Task: estimate the hybrid DFT (HSE06) result for Sr₂CrNbO₆ [C2/m] (remark: not the ground state).
Answer: theoretical width of the largest electronic gap close to EF 3.235 eV, theoretical energy of the lowest unoccupied state relative to the highest occupied state 3.235 eV and maximum local spin moment 2.552 Bohr magnetons
Experiment gives Sr2CrNbO6 (Fm-3m) a band gap of 2.36 eV (diffuse reflectance).